Calculated properties

crystal	space group	system	method	remark	mean atomic volume [Å³ per atom]	measured
ZrGe₂SiO₈	Cmmm	+1.6% biaxial strain in the (001) plane	PET-MAD-S 1.6+D3(BJ) (machine-learned potential)	-	9.9	-
Mo4SSe7	Pm	-3% biaxial strain in the (001) plane	PET-MAD-S 1.6+D3(BJ) (machine-learned potential)	-	19.3	-
tellurium-I	-	+0.75% biaxial strain in the (10-10) plane	PET-OMAD-S (machine-learned potential)	-	32.1	unstrained Te (P3221): volume = 33.77 Å³/atom (diffraction)
potassium manganese sulfide (K₂MnS₂)	Ibam	-	MACE-MPA-0 (machine-learned potential)	not the ground state	28.1	volume = 27.06 Å³/atom (diffraction)